Simulation summary

| formula | symmetry | case | functional | remark | result | measured |
|---|---|---|---|---|---|---|
| TiSiO$_4$ | Pmc2$_1$ | - | r²SCAN | - | mean electron mass 1.84 electron masses | - |
| BaSrMgAs$_2$ | Cmc2$_1$ | - | GGA-PBEsol | - | energy of formation -1.1 eV per atom | - |
| ScZr$_3$Al$_2$ | P-4m2 | - | revTPSS | - | density of states within about 0.2 eV of the Fermi level 0.821 states/eV per atom | - |
| CaMg2NAs | P4/mmm | - | GGA-PBEsol | - | lowest optical phonon at the zone centre (negative if imaginary) -64.73 cm⁻¹; reflectance at 589 nm 36.05 %; refractive index at 589 nm 3.778; extinction coefficient at 589 nm 0.895; refractive index at 193 nm 1.425; extinction coefficient at 193 nm 1.837 | - |
| PdTeO3 | P21/m | - | rMGGAC | - | hole mass (harmonic mean over directions) 1.550 m_e | - |
| Zr$_2$AgGa | P4/mmm | - | HSE | - | density of states within about 0.2 eV of the Fermi level 0.628 states/eV per atom; mean Fermi velocity 4.451 10⁵ m/s | - |
| TiAg2Ga | P63/mmc | - | SevenNet-l3i5 (machine-learned potential) | - | bulk modulus 102 GPa | - |
| CaPtNiGa2 | I-4m2 | - | GGA-PBEsol | - | resistivity at 300 K 19 μΩ cm | - |
| TiCr$_2$CN$_2$ | P3m1 | - | r²SCAN | - | net moment 0.1 μB per atom | - |
| Ag$_2$CdSe$_4$ | I4$_1$/a | - | r²SCAN+SOC | - | volume 23 Å³ per atom | - |
| In2TeSe | Cm | +3% uniaxial strain along [010] | HSE06+D3 | - | volume 31 Å³ per atom | - |
| Na$_2$CdI$_4$ | I-42m | - | BEEF-vdW | doubtful: it relaxed to a cell whose proportions differ from the given one's by over 8%; without LO-TO splitting | top optical phonon 131 cm⁻¹ | - |
| rhombohedral Na₃MnH₆ | R-3 | - | CHGNet 0.3.0 (machine-learned potential) | without LO-TO splitting | top optical phonon 2084 cm⁻¹ | - |
| Sr$_2$Sb$_2$O$_2$S$_3$ | C2/m | ε$_{biax}$ = +1.2% in the (001) plane | r²SCAN+rVV10 | - | volume 22 Å³ per atom | - |
| AsRbS₂ | Cc | +1% biaxial strain in the (010) plane | HSE | - | calculated band gap 2.8 eV | - |
| ZrGeSb | P4/nmm | - | r²SCAN | - | volume 21 Å³ per atom | - |
| Sc3InN4 | I4/mmm | - | r²SCAN | - | lowest optical phonon at the zone centre (negative if imaginary) 175.4 cm⁻¹; mean lattice thermal conductivity at 300 K 18.25 W/(m K); lattice thermal conductivity across the c axis at 300 K 19.14 W/(m K); lattice thermal conductivity along the c axis at 300 K 16.47 W/(m K); mean lattice thermal conductivity at 300 K with a single isotope of each element 18.27 W/(m K) | - |
| Zn6S5Te | Cm | -1% uniaxial strain along [010] | PET-OMat-S (machine-learned potential) | - | energy relative to the unstrained cell 0.508 meV/atom; uniaxial stress, positive in tension -0.794 GPa | - |
| B1 CdS | - | uniaxial strain ∥ [001]: +1.5% | PET-OMAD-S (machine-learned potential) | without LO-TO splitting | top optical phonon 155 cm⁻¹ | CdS (F-43m): highest zone-centre phonon 246 cm⁻¹ (film, 4.1 nm, 100 K, in situ resonant Raman) |
| MnFe$_2$Co$_3$ | P4/mmm | ε$_{biax}$ = -2.4% in the (110) plane | PBEsol+SOC | - | density of states within about 0.2 eV of the Fermi level 0.539 states/eV per atom; largest spin moment on one atom 3.056 μB; largest orbital moment on one atom, in size 0.069 μB | - |
| WNbSi4 | P4/nmm | - | PET-OMat-S (machine-learned potential) | - | volume 14 Å³ per atom | - |
| KNbO3 | Amm2 | +2.4% biaxial strain in the (001) plane | MACE-MPA-0 (machine-learned potential) | - | volume 14 Å³ per atom | unstrained KNbO3 (Amm2): volume 12.94 Å³/atom (diffraction) |
| LaNi | R-3m | - | HSE | - | energy of formation -0.3 eV per atom | LaNi (Cmcm): formation enthalpy -49.6 kJ/mol, or -0.257 eV/atom (298 K, high temperature calorimetry) |
| Ti$_3$Rh | Fm-3m | - | GGA-PBEsol | not the ground state | energy of formation -0.4 eV per atom | - |